DFT results

Bi$_{4}$InPd$_{15}$ (space group P4/mmm, #123), C interstitial
functional: DFT (r2SCAN)
binding energy of one added C atom: -2.07 eV
volume that one added C atom takes up: 10.9 Å³
change of the cell's net moment with one C atom added: 0.00 μB

Sr2In3Al (space group P3m1)
functional: DFT (r2SCAN)
energy of formation: -0.53 eV per atom

alpha-gallium sesquioxide
functional: r²SCAN+U
volume: 9.6 Å³ per atom
measured: Ga2O3 (C2/m): volume = 10.44 Å³/atom (273 K, diffraction)

Al$_{2}$Se$_{6}$Zn$_{3}$ (space group C2, #5)
functional: r²SCAN+rVV10
shear modulus: 28 GPa
Young's modulus: 71 GPa

Al$_{3}$FeRh$_{6}$ (space group P2$_{1}$/m, #11)
functional: DFT (r2SCAN)
bulk modulus: 217 GPa

HfIr$_{5}$Y$_{4}$ (space group P4/mmm, #123)
functional: DFT (r2SCAN)
shear modulus: 54 GPa
Young's modulus: 145 GPa

chalcopyrite zinc tin diarsenide
functional: r²SCAN+rVV10
share of the equilibrium shape on {001}: 3.1 %

AgAl$_{2}$Ga (space group R-3m, #166)
functional: DFT (r2SCAN)
shear modulus: 31 GPa
Young's modulus: 83 GPa

BaGaN (space group Cmcm, #63), (110) face
functional: DFT (r2SCAN)
work function: 1.75 eV

n = 2 Ruddlesden–Popper O$_{7}$Sr$_{3}$Ti$_{2}$, Y replacing Ti
functional: r²SCAN, against HSE06's band edges
defect's acceptor level, above the valence-band top: 0.73 eV
defect's deepest level, from the nearer band edge: 0.73 eV

Ta2ZnGa2Al3 (space group P-4m2), (111) surface
functional: DFT (r2SCAN)
surface energy: 1.93 J/m²

pyrochlore dysprosium stannate
functional: hybrid DFT (HSE06)
remark: 4f levels left out
calculated least direct gap: 4.54 eV

WSe2 (space group P63/mmc), Tc on W's site
functional: the study of a defect in HSE06 (with r²SCAN+rVV10's lattice and size correction)
defect's donor level by HSE06, below the conduction-band bottom: 0.66 eV
defect's acceptor level by HSE06, above the valence-band top: 1.37 eV
defect's deepest level by HSE06, from the nearer band edge: 0.66 eV

C$_{2}$NiSc (space group P4/nmm, #129), neutral C vacancy
functional: DFT (r2SCAN)
change of the net moment by a vacancy: 0.00 μB

K2PbBe2F8 (space group R-3m)
functional: DFT (r2SCAN)
net moment: 0.00 μB per atom

Ba16HfTi7Se32 (space group Cm)
functional: HSEsol
calculated band gap with spin-orbit coupling: 2.70 eV
density: 5.06 g/cm³
energy above competing phases: 13 meV/atom